Calculated properties

UTcIr2 in P4/mmm; DFT-r2SCAN; volume 16.1 Å³/atom
face-centered cubic elemental magnesium; DFT-r2SCAN; volume 22.7 Å³/atom [experimental value: Mg (P63/mmc): volume 23.24 Å³/atom (diffraction)]